Computed values

zinc-blende ZnSe [F-43m] by OFR2 -> isotropic shear modulus 29.0 GPa, polycrystalline Young's modulus E 75.9 GPa, isotropic Poisson's ratio 0.308, c11 89.9 GPa, c12 53.9 GPa, c13 53.9 GPa [experimental value: shear modulus = 29.1 GPa, Young's modulus = 67 GPa (polycrystal, standard CVD), Poisson's ratio = 0.28 (polycrystal, CVD), C11 = 90 GPa (zincblende, 298 K), C12 = 48.81 GPa (cubic, single crystal, 298 K)]
zirconium silicide (ZrSi2) [Cmcm] by PET-OMATPES (a learned potential that was trained on r2SCAN), at its own relaxed structure and not DFT's -> mean atomic volume 17 A^3/atom [experimental value: volume = 16.79 Å³/atom (diffraction)]
Zr-Sn compound Zr5Sn3 [P63/mcm] by BEEF-vdW -> mean atomic volume 23 A^3/atom
bismuthinite (Bi2S3) [Pnma] by rev-vdW-DF2 -> heat of formation -0.4 eV/atom [experimental value: formation enthalpy = -143.1 kJ/mol (orthorhombic, 298 K)]
AuCu3-type LuPd3 by r2SCAN0 -> heat of formation -1.1 eV/atom
Mn2Al3Si3O11(OH)3 [P21/m] by MS2 -> bulk modulus 144 GPa
tetragonal Mn2B by DFT-PBEsol -> heat of formation -0.4 eV/atom [experimental value: formation enthalpy = -91.6 kJ/mol (tetragonal, 298 K)]
hexagonal Na3Sb [P63/mmc] by B3LYP -> computed minimum direct energy gap 1.39 eV [experimental value: band gap = 1.1 eV (hexagonal, n-type photocathode)]
Cs2SO4 [Pnma] by DFT (LDA) -> maximum phonon frequency at Γ with the non-analytical term correction 1154 cm-1
rutile-type CoF2 by revPBE+D3 (remark: D3 may have made this false) -> bulk modulus 99 GPa [experimental value: bulk modulus = 104 GPa (at room temperature, by x-ray diffraction under pressure)]
Sc-Os compound ScOs2 [P63/mmc] by vdW-DF3-opt2 -> heat of formation -0.4 eV/atom
MnP-type RhGe by B3LYP -> mean atomic volume 16 A^3/atom [experimental value: volume = 15.01 Å³/atom (diffraction)]
chalcopyrite CdSnAs2 [I-42d] by r2SCANh -> mean atomic volume 28 A^3/atom
fluorite UO2 by DFT-r2SCAN -> cohesive energy per atom 7.39 eV/atom [experimental value: cohesive energy = 7.1657 eV per atom (0 K)]
thallium cadmium tin selenide (Tl2CdSnSe4) [I-42m] by r2SCAN+D3 -> mean atomic volume 28 A^3/atom
triclinic CuWO4 [P-1] by r2SCAN+U -> lattice parameter a 4.719 Å, unit-cell parameter b 4.881 Å, unit-cell parameter c 5.863 Å, unit-cell parameter α 88.02 °, angle β between lattice vectors a and c 82.64 °, γ 87.22 ° [experimental value: a = 4.709, b = 5.845, c = 4.884 Å (triclinic cuproscheelite, powder x-ray diffraction, on the paper's own axes)]
Eu2ZnGe2OS6 [P-421m] by vdW-DF3-opt2 -> heat of formation -1.3 eV/atom
permingeatite (Cu3SbSe4) by r2SCAN+D3 -> heat of formation -0.2 eV/atom [experimental value: formation enthalpy = -178.6 kJ/mol, or -0.2314 eV/atom (powder, 298 K, EMF)]
gahnite (ZnAl2O4) by r2SCAN+rVV10 (remark: the highest of several) -> Γ-point LO phonon wavenumber 836 cm-1
m-ZrO2 by DFT-r2SCAN -> unit-cell parameter c 5.331 Å [experimental value: a = 5.151, b = 5.212, c = 5.317 Å (high-resolution neutron powder diffraction, on the paper's own axes)]
Gd(NO3)(OH)2 [P21] by r2SCAN0 -> lattice parameter a 6.305 Å, unit-cell parameter b 3.717 Å, unit-cell parameter c 7.702 Å, angle β between lattice vectors a and c 96.72 °
Mn2SiO4 [Pnma] by DFT-PBE -> lattice parameter a 10.634 Å, unit-cell parameter b 6.291 Å, unit-cell parameter c 4.930 Å [experimental value: a = 10.599, b = 6.253, c = 4.901 Å (neutron powder diffraction, on the paper's own axes)]
cesium lutetium selenide (CsLu7Se11) [Cmce] by r2SCAN0 -> mean atomic volume 29 A^3/atom [experimental value: volume = 28.19 Å³/atom (293 K, diffraction)]
La-Al compound LaAl [Cmcm] by MACE-MPA-0 (a learned potential that was trained on PBE), at its own relaxed structure and not DFT's -> mean atomic volume 26 A^3/atom
L12 LaPd3 [Pm-3m] by r2SCAN+D4 -> mean atomic volume 18 A^3/atom [experimental value: volume = 18.85 Å³/atom (diffraction)]
antifluorite Li2O by vdW-DF-cx -> heat of formation -1.9 eV/atom [experimental value: formation enthalpy = -597.9 kJ/mol, or -2.066 eV/atom (cubic, 298.15 K)]
Fe-Mn-Ga compound Fe2MnGa [Fm-3m] by r2SCANh -> heat of formation 0.0 eV/atom
barium tantalum selenide (Ba3Ta2Se9) [P21/c] by PBE+D3 -> lattice parameter a 7.293 Å, unit-cell parameter b 12.309 Å, unit-cell parameter c 17.496 Å, angle β between lattice vectors a and c 97.41 ° [experimental value: a = 7.358, b = 12.374, c = 17.593 Å (monoclinic Ba3TM2Se9 type, 273 K, single-crystal XRD, on the paper's own axes)]
Sn2P2S6 [Pc] by DFT-HSE06 (remark: it relaxed far from the starting structure) -> lattice parameter a 6.601 Å, unit-cell parameter b 7.698 Å, unit-cell parameter c 12.090 Å, angle β between lattice vectors a and c 124.16 ° [experimental value: a = 9.378, b = 7.488, c = 6.513 Å (ferroelectric monoclinic Pn, Pn setting, x-ray diffraction, on the paper's own axes)]
C11b WSi2 by DFT (LDA) -> c33 577 GPa, c44 215 GPa, c66 217 GPa [experimental value: C33 = 552.3 GPa, C44 = 211.6 GPa, C66 = 217.5 GPa]
1T-TiS2 [P-3m1] by PBE0 -> computed minimum direct energy gap 1.78 eV
Ce-Al compound Ce3Al [P63/mmc] by revPBE -> spin magnetic moment of Ce 0.55 μ_B